Calculated properties

As measured, LaRu4P12 (Im-3) has a = 8.06 Å (powder). PBEsol predicts that filled skutterudite LaRu4P12 has a lattice constant a of 8.037 Å, a density of 5.853 g/cm³ and a mean distance to the nearest neighbour of 2.350 Å.

PBE predicts that InGaAlAs3 (Imm2) (+3% biaxial strain in the (100) plane) has a lattice constant a of 4.093 Å, a lattice constant b of 4.288 Å, a lattice constant c of 18.21 Å, a density of 4.534 g/cm³, a mean distance to the nearest neighbour of 2.551 Å and a shortest distance from In to its first shell of neighbours of 2.674 Å.

rev-vdW-DF2 gives WO2F2 (Pmc21) (+1% isotropic strain within the (100) plane) a lattice constant a of 6.505 Å, a lattice constant b of 3.925 Å, a lattice constant c of 7.780 Å, a density of 4.244 g/cm³, a mean distance to the nearest neighbour of 1.818 Å and a shortest distance from W to its first shell of neighbours of 1.779 Å.

In the lab, MnNi3 (Pm-3m) shows a = 3.58 Å (cP4). PBEsol predicts that L12 MnNi3 (Pm-3m) has a lattice constant a of 3.505 Å, a density of 8.912 g/cm³, a mean distance to the nearest neighbour of 2.478 Å, a shortest distance from Ni to its first shell of neighbours of 2.478 Å and a longest distance from Ni to its first shell of neighbours of 2.478 Å.